PET-MAD-S 1.6+D3(BJ) (machine-learned potential) run on Te2Se [R3m], 1.5 GPa finished: mean atomic volume = 29.3 A^3/atom
PBEsol run on 6H-silicon carbide, P63mc configuration 1 prior to optimization finished: mean atomic volume = 10.4 A^3/atom; vs expt.: volume 10.36 Å³/atom (6-layer polytype, diffraction)
HSE06 run on GaMgF5 [C2/c] finished: mean atomic volume = 12.0 A^3/atom
HSE06 run on Cd2Hg3ZnS6 [P3m1] finished: mean atomic volume = 24.9 A^3/atom
r2SCAN+D3(BJ)-ATM run on C2N2S [Pbca], ε_biax = +3% in the (100) plane finished: mean atomic volume = 17.8 A^3/atom; vs expt.: unstrained C2N2S (Pbca): volume 18.88 Å³/atom (diffraction)
r2SCAN run on Al2Co3Nb [P4/mmm] finished: mean atomic volume = 12.1 A^3/atom
MACE-MPA-0 (machine-learned potential) run on PdTiSi [Pnma] finished: mean atomic volume = 14.9 A^3/atom
PBEsol run on AGSe [Pmn2_1] finished: mean atomic volume = 24.6 A^3/atom; vs expt.: AgGaSe2 (I-42d): volume 24.42 Å³/atom (diffraction)